Computed values

GePb5C5Sn (Pmm2) was studied in optB88-vdW, where its density of states N(E) averaged over approximately E_F ± 0.4 eV equals 0.159 states/eV per atom.
Ba6Sr5CaMg4 (C2/m) was studied in r2SCAN, where its density of states N(E) averaged over approximately E_F ± 0.4 eV equals 1.175 states/eV per atom.
Within r2SCAN, monoclinic Cu2Sn3GeTe6 (C2/m) is found to have a density of states N(E) averaged over approximately E_F ± 0.4 eV of 0.333 states/eV per atom.
LiZrPdGa (P-43m) (on the lattice of LiZrPdAl) was studied in WC, where its density of states N(E) averaged over approximately E_F ± 0.4 eV equals 0.296 states/eV per atom.
NbAs6O12 (R-3) was studied in HSE06, where its density of states N(E) averaged over approximately E_F ± 0.4 eV equals 0.216 states/eV per atom.
Within r2SCAN, orthorhombic In2Au4SbBi (F222) (remark: doubtful) is found to have a density of states N(E) averaged over approximately E_F ± 0.4 eV of 0.386 states/eV per atom.
orthorhombic SrCaIr2In8 (Pmm2) was studied in PBEsol, where its density of states N(E) averaged over approximately E_F ± 0.4 eV equals 0.281 states/eV per atom.
trigonal TiZr3Se6Te2 (P3m1) (pressure: 4.5 GPa) was studied in TASK, where its density of states N(E) averaged over approximately E_F ± 0.4 eV equals 0.220 states/eV per atom.
hexagonal ZrMn6Ge6 (P6/mmm) (moments aligned in the same direction) was studied in rVV10, where its density of states N(E) averaged over approximately E_F ± 0.4 eV equals 0.550 states/eV per atom and its largest on-site spin moment equals 2.104 μ_B. As measured, ZrMn6Ge6 (P6/mmm) has an ordered moment of 2.06 μB (for Mn, 300 K, neutron powder diffraction).
Within HSE06, trigonal Nb2WSi3C6 (P3m1) (+2% axial strain along [1-100] at fixed cross-section) is found to have a density of states N(E) averaged over approximately E_F ± 0.4 eV of 0.198 states/eV per atom.
CoPt2 (I41/amd) (no spin) was studied in r2SCAN, where its density of states N(E) averaged over approximately E_F ± 0.4 eV equals 1.900 states/eV per atom.
Within rev-vdW-DF2, MoReS4 (P21/m) (at 2 GPa) is found to have a density of states N(E) averaged over approximately E_F ± 0.4 eV of 0.300 states/eV per atom.